Calculated properties

crystal & symmetry & case & lab value & theory & remark & result \\
\hline
rhombohedral AgGa2O4H & R-3m, no. 166 & - & - & r2SCAN+rVV10 & - & density 6.40 g/cc; formation energy ΔE_cp relative to the most competing phases 21 meV/atom; energy of cohesion 4.47 eV/atom \\
double perovskite Ba2MgMoO6 & - & - & - & an independent-particle absorption spectrum (r2SCAN, shifted to HSE06's gap) & - & double refraction for 589 nm light 0.000; refractive index n (λ = 589 nm) 2.29; computed optical absorption edge minus bandgap 0.32 eV \\
α-diniobium carbide & Pnma, no. 62 & - & - & r²SCAN & - & volume per atom 14.1 Å3/atom \\
orthorhombic BaThTe4 (barium thorium telluride) & Cmcm, no. 63 & - & - & r2SCAN+rVV10 & - & volume per atom 37.0 Å3/atom \\
LiBrO3·H2O & P1 & wavelength: 532 & - & crystal optics for second-harmonic generation (r2SCAN's bands, shifted to HSE06's gap) & - & double refraction for 532 nm light 0.162; shortest phase-matching SHG output wavelength 232 nm \\
tetragonal ScCoBC & P4/nmm, no. 129 & - & - & r²SCAN & - & volume per atom 10.7 Å3/atom \\
rhombohedral LaSnSbO6 & R3, no. 146 & - & - & HSE & - & total magnetic moment per atom 0.00 μ_B/atom \\
TlSbTe2 & R-3m & - & - & HSE06 with spin-orbit coupling & - & energy gap E_g from HSE06 with spin-orbit interaction 0.00 eV; signed inversion gap at the HSE06 level (positive if normal, negative if inverted) -0.01 eV; topological bandgap E_g,topo (HSE06) 0.00 eV \\
LuPO4 & Cmcm & - & LuPO4 (zircon, I41/amd): linear thermal expansion coefficient = 6.44 10⁻⁶/K (298 to 1273 K, average over axes, high-temperature XRD) & PBEsol, fully quasi-harmonic & - & fully quasi-harmonic average linear thermal expansivity at room temperature using the PBEsol functional 8.3 10⁻⁶/K \\
rhombohedral ScZrS2 (scandium zirconium sulfide) & R-3m, no. 166 & - & - & r²SCAN & - & density 4.69 g/cc; formation energy ΔE_cp relative to the most competing phases 150 meV/atom; density of states at the Fermi level 0.54 per eV per atom \\
cubic Li-Ba-Cd compound LiBa2Cd & Fm-3m, no. 225 & - & - & GGA-PBEsol & - & logarithmically averaged phonon energy ħω_log 7.1 meV; clean-limit London penetration depth 64 nm; ξ_0 (clean limit) 630 nm; product λ⟨ω²⟩ of EPC constant and mean square phonon frequency 57 meV²; depairing critical current density in the clean limit 4 MA/cm² \\
PbIF & P4/nmm & - & - & r2SCAN+rVV10 & - & computed smallest valence-to-conduction band separation at the same k-point 2.14 eV \\
tetragonal Sr-Pd compound Sr2Pd & I4/mmm, no. 139 & - & - & r²SCAN & - & r2SCAN electron-phonon resistivity at room temperature in the lowest-resistivity direction 13.76 μΩ-cm; resistivity ratio of the least conductive to the most conductive direction at the r2SCAN level 1.79; electrical resistivity due to phonon scattering at 77 K, calculated with Ziman's formula and the r2SCAN functional 4.46 μΩ-cm; phonon-limited temperature coefficient of resistivity α (r2SCAN, 300 K) 0.34 % per K; Drude mean free time of electrons at room temperature from the r2SCAN functional 24.3 fs; intraband plasma energy at the r2SCAN level 3.21 eV \\
LiTmO2 & Pnma & - & - & r²SCAN & 4f moments left out & total magnetic moment per atom 0.00 μ_B/atom \\
monoclinic bismuth niobate & C2/c, no. 15 & - & - & r²SCAN & - & conduction-band effective mass 1.40 m_0 \\
rhombohedral K2Cd(TeO3)2 & R-3m, no. 166 & - & - & r²SCAN & - & volume per atom 17.9 Å3/atom \\
trigonal Ca2PtTe2Cl4 & P-3m1, no. 164 & - & - & vdW-DF3-opt2 & - & E_form -1.84 eV/atom \\
monoclinic Si3H2S & C2/m, no. 12 & - & - & HSE06+D3 & - & computed bandgap 1.87 eV \\
orthorhombic ZrGeTe4 & Cmc21, no. 36 & - & volume = 29.04 Å³/atom (150 K, diffraction) & HSE06+D3 & - & volume per atom 27.3 Å3/atom \\
monoclinic chromium diphosphide & C2/c, no. 15 & - & - & r²SCAN & - & density 4.15 g/cc; formation energy ΔE_cp relative to the most competing phases 168 meV/atom; energy of cohesion 3.68 eV/atom; density of states at the Fermi level 0.21 per eV per atom \\
monoclinic InTa(PO4)2 & C2/c, no. 15 & - & - & r²SCAN & - & computed bandgap 2.42 eV \\
tetragonal MgZnGe (magnesium zinc germanide) & P4/nmm, no. 129 & - & - & r²SCAN & - & total magnetic moment per atom 0.00 μ_B/atom \\
triclinic Th2AsO5F & P-1, no. 2 & - & - & r2SCAN, of the electrons alone, at long wavelengths & - & optical refractive index 1.921; birefringence magnitude 0.119 \\
ZrCuSi & Pnma & - & - & r2SCAN+rVV10 & - & density 6.61 g/cc; formation energy ΔE_cp relative to the most competing phases -33 meV/atom; energy of cohesion 5.70 eV/atom; density of states at the Fermi level 0.39 per eV per atom \\
rhombohedral manganese bismuth telluride & R-3m, no. 166 & - & - & r2SCAN+rVV10 & - & hole effective mass in the heaviest direction 0.66 m_0; splitting between the top two valence bands at the VBM 0.30 eV; minimum interband spacing to the next-higher band over near-edge electron states 0.22 eV; minimum splitting between the top two valence bands near the VBM 0.03 eV \\
triclinic HgPSe2S & P-1, no. 2 & - & - & rev-vdW-DF2 & - & E_form -0.14 eV/atom \\
monoclinic Cs2Ag3I7 (cesium silver iodide) & Pm, no. 6 & gap: HSE06, wavelength: 589, thickness: 500 & - & r2SCAN with spin-orbit coupling, by independent particles and with the shift to HSE06's gap & rough & α_SOC(589 nm) 19.30 per μm \\
orthorhombic Sm4O4S3 & Amm2, no. 38 & - & - & r²SCAN & - & E_form -3.12 eV/atom \\
HgTaS2 & P63/mmc & - & - & r2SCAN+rVV10 & - & E_form -0.89 eV/atom \\
hexagonal Ca2PdSiC6 & P-6m2, no. 187 & wavelength: 633, thickness: 10 & - & GGA-PBEsol & - & lowest plasma energy ħω_p over all polarisations 1.05 eV; plasma frequency anisotropy ω_p,mid/ω_p,max along the principal axes 1; reflectivity R(λ = 633 nm) 61 %; negative of the ratio of the real to the imaginary part of the permittivity at 633 nm 0.52; lightness in CIE L*a*b* colour space 77; a* 2 \\
MgPt5P & P4/mmm & - & - & r²SCAN & - & E_form -0.64 eV/atom \\
hexagonal InGe2Cl6F & P-6m2, no. 187 & - & - & rev-vdW-DF2 & - & volume per atom 26.5 Å3/atom \\